DFT results

| Compound | Symmetry | System | Method | Remark | Result | experiment |
|---|---|---|---|---|---|---|
| B1 ScN | - | under uniaxial strain of +1% in the [001] direction | PBEsol | - | volume 11 A^3/atom | unstrained ScN (Fm-3m): volume = 11.39 Å³/atom (diffraction) |
| tetragonal RhPtAgAl$_3$ | P4mm | - | PBE | - | formation enthalpy -0.7 eV atom⁻¹ | - |
| α-Na$_2$MoO$_4$ | - | - | r²SCAN | doubtful: it includes the strain energy of another functional's geometry | formation enthalpy -2.3 eV atom⁻¹ | formation enthalpy = -1534.3 kJ/mol (cubic, 298 K) |
| tetragonal Mo$_2$Al$_3$ | I4/mmm | - | PET-OMAD-S (machine-learned potential) | - | bulk modulus B 144 GPa | - |
| rhombohedral CdCN$_2$ | R$\bar{3}$m | under 20 GPa | PBEsol | - | volume change -14.63 % | - |
| L12 AuCu$_3$ | Pm$\bar{3}$m | - | PBEsol | - | DOS within ~0.4 eV of E$_F$ 0.275 states/eV per atom; modulus of rigidity (Hill average) 57.03 GPa; VRH-averaged elastic modulus E 153.9 GPa; single-crystal elastic constant C11 215.6 GPa; single-crystal elastic constant C12 148.0 GPa; single-crystal elastic constant C44 81.01 GPa | C11 = 190.7 GPa (fcc, single crystal, ordered), C12 = 138.3 GPa (single crystal), C44 = 66.3 GPa (fcc, single crystal, ordered); AuCu3 (fcc, Fm-3m): Young's modulus = 114.74 GPa (polycrystal) |
| trigonal InAl$_2$P$_2$As | P3m1 | - | GFN1-xTB (tight binding) | - | modulus of rigidity (Hill average) 26.32 GPa; VRH-averaged elastic modulus E 69.66 GPa; single-crystal elastic constant C11 104.7 GPa; single-crystal elastic constant C12 45.95 GPa; single-crystal elastic constant C13 41.65 GPa; single-crystal elastic constant C33 123.8 GPa | - |
| trigonal YScGaN$_3$ | P3m1 | - | PBEsol | - | volume 12 A^3/atom | - |
| cubic Ba$_3$PbSe$_4$ | Pm$\bar{3}$m | - | PBEsol | - | Debye temperature from elastic constants 201.9 K | - |
| AlB2-type ScB2 | P6/mmm | - | PBE | - | DOS within ~0.4 eV of E$_F$ 0.303 states/eV per atom | - |
| wurtzite ZnO | P6$_3$mc | (0001) plane strained biaxially by +0.75% | Tersoff (force field) | - | volume 12 A^3/atom | unstrained ZnO (P63mc): volume = 11.90 Å³/atom (293 K, diffraction) |
| D022 VAl$_3$ | - | - | RPBE | doubtful | DOS within ~0.2 eV of E$_F$ 0.197 states/eV per atom | - |
| Zn2STe | P-4m2 | +3.6% biaxial strain in the (001) plane | HSE06@PBE | - | computed bandgap 1.9 eV | unstrained ZnS0.5Te0.5 (alloy): band gap = 2.36 eV |
| tetragonal KLiTe | P4/nmm | under 4 GPa | PBEsol | - | computed bandgap 3.0 eV | - |
| rhombohedral Y$_2$C | R$\bar{3}$m | under uniaxial strain of +1.5% in the [0001] direction | PBEsol | without LO-TO splitting | highest Γ-point phonon frequency 397 cm⁻¹ | - |
| In3P2Sb | I-4m2 | - | mBJ | - | m$_e$* 0.08 m₀ | - |